First-principles data

ZrTi3C2Se2 (P3m1) by PET-OMat-S (machine-learned potential) -> bulk modulus 153 GPa
Y2AsBi (P4/mmm) by DFT (PBEsol) -> bulk modulus 69 GPa
Y4CoIrPd (P2/m) by DFT (PBEsol) -> bulk modulus 92 GPa
Sn3Pt2S7Se3 (P3m1) by PET-MAD-S 1.6+D3(BJ) (machine-learned potential) -> bulk modulus 46 GPa
Rh2Ga2Sn (P-3m1) by PET-OMAD-S (machine-learned potential) -> bulk modulus 138 GPa
In4Te2SeS (R3m) by r2SCAN+D3(BJ) -> bulk modulus 26 GPa
CsKZn2P2 (P-3m1), using the CsKZn2As2 cell parameters by DFT (PBEsol) -> bulk modulus 26 GPa
Na3NpO4 (Fmmm) by SevenNet-l3i5 (machine-learned potential) -> bulk modulus 63 GPa
LaZn3O4 (Pm-3n) by HSE06 hybrid DFT -> bulk modulus 139 GPa
CaMg (Pm-3m) by SevenNet-0 (machine-learned potential) -> bulk modulus 23 GPa
Co2Ni2Cu (R3m) by MACE-MPA-0 (machine-learned potential) -> bulk modulus 188 GPa
KLi2InF6 (R-3) by SevenNet-0 (machine-learned potential) -> bulk modulus 33 GPa
Sr2Zr3O8 (C2/m) by rigid-ion Morse (force field) -> bulk modulus 99 GPa
Zn3Cd5Se4Te4 (Cm) by PET-OMat-S (machine-learned potential) -> bulk modulus 41 GPa
La5Zn2Sn (I4/mcm) by DFT (PBEsol) -> bulk modulus 45 GPa
Lu4Sn3PbO14 (R-3m) by MACE-MPA-0 (machine-learned potential) -> bulk modulus 187 GPa
FeN (I4/mmm) by r2SCAN meta-GGA -> bulk modulus 195 GPa; vs expt.: FeN (P63/mmc): bulk modulus = 185 GPa (single crystal, single-crystal synchrotron XRD in a diamond anvil cell)
NbMoSnC (P-3m1) by PET-OMAD-S (machine-learned potential) -> bulk modulus 167 GPa
K2TeAt6 (I4/m) by DFT (PBEsol) -> bulk modulus 15 GPa
LuPo (P6_3/mmc) by WC -> bulk modulus 59 GPa
CoPd7 (Fm-3m) by PET-OMat-S (machine-learned potential) -> bulk modulus 157 GPa
Zn2Si2As3Sb (C2) by SevenNet-0 (machine-learned potential) -> bulk modulus 62 GPa
Ta2Mo5 (C2/m), on the lattice of V2Mo5 by r2SCAN meta-GGA -> bulk modulus 353 GPa
Ru2AgNiAl4 (P4mm) by DFT (PBEsol) -> bulk modulus 164 GPa